DD-RSH-CAM with spin-orbit coupling gives trigonal Cs3Bi2Br9 (caesium bismuth bromide) in P-3m1, trigonal (lattice parameters and atomic positions from r2SCAN+rVV10) a computed min. direct gap of 3.32 eV. As measured, it has an optical gap of 2.84 eV (spectroscopic ellipsometry).
GGA-PBEsol predicts that orthorhombic diantimony trisulfide has a longitudinal wave velocity vl of 3.35 km s⁻¹, a transverse speed of sound of 1.92 km s⁻¹ and a Debye characteristic temperature of 214 K. Measurements on it find a Debye temperature of 310 K (orthorhombic).
HSEsol predicts that hexagonal lanthanum sesquioxide has an elastic stiffness coefficient c33 of 142 GPa, an elastic stiffness coefficient c44 of 69.0 GPa and an elastic stiffness coefficient c66 of 46.7 GPa.
HSEsol gives titanium carbosilicide MAX phase a Debye characteristic temperature of 865 K. Measurements on it find a Debye temperature of 620 K (calorimetric, T^3 term of the heat capacity).
HSE gives alpha-dimagnesium silicate an isotropic modulus of rigidity of 81.3 GPa, an isotropic Young's modulus of 202 GPa, a Poisson's ratio of a randomly oriented polycrystal of 0.241, an elastic stiffness coefficient c11 of 202 GPa, an elastic stiffness coefficient c12 of 72.8 GPa and an elastic stiffness coefficient c13 of 67.4 GPa. In experiments on Mg2SiO4 (Pnma), the shear modulus is 81 GPa (forsterite), the Young's modulus is 201 GPa (orthorhombic, polycrystal, 293 K) and the Poisson's ratio is 0.239 (orthorhombic, polycrystal, 293 K, isotropic average from single-crystal data).
vdW-DF2 predicts that orthorhombic Os2Si3 (osmium sesquisilicide) in Pbcn, orthorhombic has a cell volume per atom of 15.3 Å³/atom. Experimentally, it has a volume of 13.74 Å³/atom (diffraction).
r²SCAN predicts that perovskite potassium trifluoromagnesate has an elastic stiffness coefficient c33 of 149 GPa, an elastic stiffness coefficient c44 of 50.2 GPa and an elastic stiffness coefficient c66 of 50.2 GPa. Experiment gives it a C44 of 50 GPa (298 K, ultrasonic pulse superposition).
DFT-LDA predicts that monticellite (CaMgSiO4) in Pnma has an isotropic modulus of rigidity of 60.0 GPa, an isotropic Young's modulus of 154 GPa, a Poisson's ratio of a randomly oriented polycrystal of 0.283, an elastic stiffness coefficient c11 of 163 GPa, an elastic stiffness coefficient c12 of 86.2 GPa and an elastic stiffness coefficient c13 of 68.9 GPa. When it is measured, the shear modulus is 55.2 GPa (monticellite (olivine), single crystal, 298 K, isotropic average).
GGA-PBE gives tetragonal CuFeSe2 (copper iron diselenide) in P-42m, tetragonal a formation energy from the elements of -0.29 eV/atom.
r²SCAN predicts that monoclinic AsK3S11Ta2 in Cc, monoclinic has a formation energy from the elements of -0.98 eV/atom.
HSE gives double perovskite cesium sodium iron chloride a computed min. direct gap of 3.15 eV. As measured, Cs2NaFeCl6 (Fm-3m) has an optical gap of 2.1 eV (roughly, at room temperature, by optical absorption and photoluminescence, on a single crystal).
r²SCAN+D3 predicts that rhombohedral CuSiO3·H2O in R-3, rhombohedral has a unit cell dimension a of 14.529 Å and a lattice constant c of 7.729 Å. Experiment gives it a = 14.61, c = 7.8 Å (dioptase (phenacite type), 298 K, X-ray diffraction).